Calculated properties

1. TaPbS2 (space group P63/mmc), neutral Ta-on-Pb antisite, 32-atom cell: LAK density of states within about 0.4 eV of the Fermi level 0.417 states/eV per atom
2. In2 S1 Se1, neutral In vacancy (V_In) (next to 1 In and 3 S) in a sheet, 36-atom supercell, referenced to the pure elements: PBE formation energy 3.24 eV
3. C1 Ge3 Si3 Sn1 (space group Cm, #8): PET-MAD-S 1.6 (machine-learned potential) bulk modulus 87 GPa
4. Cs4Cl3Br (space group Pmmm): LDA lattice constant a 4.021 Å, lattice constant b 5.696 Å, lattice constant c 11.36 Å
5. Ge1 Sb2 Se4 (space group R3m, #160), neutral Se vacancy (V_Se) (next to 6 Sb), 28-atom supercell, referenced to the pure elements: LDA (remark: doubtful: it includes the strain energy of another functional's geometry) formation energy 1.97 eV
6. MnIn2O4 (space group Fd-3m): PBEsol (remark: not the ground state) density 6.315 g/cm³, mean distance to the nearest neighbour 2.106 Å, lattice constant a 9.017 Å, mean distance from Mn to its 4 nearest neighbours 2.075 Å [experiment: a = 9.007 Å (powder)]
7. Ag4 In1 Y1 (space group F-43m, #216): LDA volume 18.7 Å³/atom
8. Al2 In1 N3 (space group P3m1, #156), neutral In vacancy (V_In) (site 2 of 2), 36-atom simulation cell: PBEsol mean outward shift of the defect site's first shell of neighbours 0.031 Å, largest shift of a host atom 0.218 Å
9. ilmenite NaNbO3: MACE-MPA-0+D3(BJ) (machine-learned potential) formation energy -2.61 eV/atom [experiment: NaNbO3 (Pbcm): formation enthalpy -1315.9 kJ/mol (298 K)]
10. Nb1 O4 Sc1 (space group Pmn21, #31), (100)-oriented surface, d_slab = 6.8 Å: PBE computed band gap 2.48 eV [experiment: bulk Nb1 O4 Sc1 (monoclinic wolframite-type, P2/c): band gap 4.8 eV (powder, UV-vis diffuse reflectance)]
11. wurtzite ZnSe (space group P63mc), (10-10) surface, 6.9 Å film: rev-vdW-DF2 electron affinity 3.97 eV [experiment: ZnSe (F-43m): electron affinity 4.09 eV (300 K)]
12. 2H-MoTe2 (space group P63/mmc), sheet, 3 layers: rev-vdW-DF2 mean distance to the nearest neighbour 2.729 Å, height between the outermost atoms 17.80 Å, mean spacing of the layers 7.089 Å